{"formula": "MgCdO2", "sg": "R3m, #160", "case": "P = 4 GPa", "xc": "PBEsol", "lowest q = 0 optical phonon frequency ν_opt (minus sign if imaginary) [cm⁻¹]": 74.43}
{"formula": "NaTlSe2", "sg": "P-6m2, #187", "xc": "PET-OMAD-S (machine-learned potential)", "GH [GPa]": 5.16, "Young's modulus (Voigt–Reuss–Hill average) [GPa]": 14.37, "elastic stiffness c11 [GPa]": 31.97, "elastic stiffness c12 [GPa]": 20.54, "elastic stiffness c13 [GPa]": 17.18, "elastic stiffness c33 [GPa]": 27.88}
{"formula": "TaHfInC", "sg": "P-6m2", "case": "on the lattice of TaNbInC", "xc": "HSE06", "theoretical E_gap [eV]": 0.0}
{"formula": "CdZr2Al", "sg": "P4/mmm", "xc": "r2SCAN", "remark": "without LO-TO splitting", "highest phonon wavenumber at q = 0 (without LO–TO splitting) [cm⁻¹]": 316}
{"formula": "HfRhIrSn", "sg": "F-43m, #216", "xc": "r2SCAN", "remark": "doubtful: the cell is unstable against strain in DFT", "elastic stiffness c11 [GPa]": 149.8, "elastic stiffness c12 [GPa]": 236.2, "elastic stiffness c44 [GPa]": 76.93}
{"formula": "TiRhAl6", "sg": "P4/mmm, #123", "xc": "PET-OMAD-S (machine-learned potential)", "B0 [GPa]": 113}
{"formula": "MgLa2Y", "sg": "P4mm", "xc": "MACE-MPA-0 (machine-learned potential)", "remark": "without LO-TO splitting", "highest phonon wavenumber at q = 0 (without LO–TO splitting) [cm⁻¹]": 197}
{"formula": "Lu3As2S", "sg": "P-3m1, #164", "xc": "HSE06", "theoretical E_gap [eV]": 0.0}
{"formula": "ZrNbTiN3", "sg": "P6322, #182", "xc": "MS-B86bl", "mean atomic volume [Å^3/atom]": 11}
{"formula": "CaSe2", "sg": "C2/m, #12", "xc": "r2SCAN", "theoretical minimum vertical band gap [eV]": 0.606}
{"formula": "LiCa2NSe", "sg": "P4/mmm, #123", "xc": "HSE06", "theoretical E_gap [eV]": 1.9}
{"formula": "Pb2SiGe3", "sg": "Cm, #8", "case": "P = 6 GPa", "xc": "r2SCAN", "longest Ge–X distance (X = first-shell neighbor) [Å]": 2.658, "volumetric strain [%]": -8.947}
{"formula": "CsClF6", "sg": "R-3m, #166", "case": "uniaxial [11-20] strain of +2%, laterally clamped", "xc": "HSE06", "theoretical E_gap [eV]": 4.7}
{"formula": "In3GaAs3Sb", "sg": "Pm, #6", "xc": "r2SCAN", "min. Sb–1NN distance [Å]": 2.641, "longest Sb–X distance (X = first-shell neighbor) [Å]": 2.774}
{"formula": "Hf2SSe2Te", "sg": "P3m1", "case": "+1.5% uniaxial strain along [11-20]", "xc": "r²SCAN+D3(BJ)", "average Poisson strain [%]": -0.285}
{"formula": "LaScZn2", "sg": "P4/mmm, #123", "xc": "PBEsol", "elastic stiffness c13 [GPa]": 54.17, "elastic stiffness c33 [GPa]": 103.0, "elastic stiffness c44 [GPa]": 38.16, "Drude plasma energy ħω_p averaged over directions [eV]": 4.045, "free-carrier plasma energy in the ab plane [eV]": 4.298, "Drude ħω_p (c-axis component) [eV]": 3.486}
{"formula": "L12 Mn3Ge", "case": "(001)-plane biaxial strain: +2%", "xc": "HSEsol", "D(E) averaged from about 0.2 eV below to about 0.2 eV above EF [states/eV per atom]": 0.602, "spin polarisation near the Fermi level [%]": -57.75, "largest atomic spin magnetic moment [μ_B]": 4.293, "lab value": "unstrained Mn3Ge (Pm-3m): ordered moment 0.87 μB (powder, for Mn, saturation magnetisation per Mn)"}
{"formula": "HfZrSnSe6", "sg": "R3", "xc": "rVV10", "mean atomic volume [Å^3/atom]": 27}
{"formula": "zinc-blende HgSe", "sg": "F-43m, #216", "case": "(110)-plane biaxial strain: +2%", "xc": "LDA", "theoretical E_gap [eV]": 0.0, "lab value": "unstrained HgSe (F-43m): band gap 0.0 eV (zero-gap material)"}
{"formula": "Nb2PdSi2", "sg": "Immm, #71", "case": "-1.5% axial strain in the [100] direction", "xc": "r²SCAN+rVV10", "mean atomic volume [Å^3/atom]": 15}
{"formula": "Y2ZnAl", "sg": "P4/mmm, #123", "xc": "HSE12s", "lowest q = 0 optical phonon frequency ν_opt (minus sign if imaginary) [cm⁻¹]": 117.2}
{"formula": "In3AlP3As", "sg": "Amm2, #38", "case": "(010)-plane biaxial strain: -2.4%", "xc": "r2SCAN", "remark": "without LO-TO splitting", "highest phonon wavenumber at q = 0 (without LO–TO splitting) [cm⁻¹]": 407}
{"formula": "KCoO2", "sg": "P4/nmm, #129", "case": "(001)-plane biaxial strain: -1%", "xc": "PBEsol+DMFT", "remark": "not the ground state", "maximum dynamically screened moment of a d shell in the paramagnetic state [μ_B]": 3.644, "instantaneous d-shell moment (maximum over sites) [μ_B]": 3.683}
{"formula": "Mg2NiAu4", "sg": "I4/mmm, #139", "xc": "PET-OMat-S (machine-learned potential)", "GH [GPa]": 37.33, "Young's modulus (Voigt–Reuss–Hill average) [GPa]": 99.73, "elastic stiffness c11 [GPa]": 154.8, "elastic stiffness c12 [GPa]": 71.73, "elastic stiffness c13 [GPa]": 85.05, "elastic stiffness c33 [GPa]": 120.7}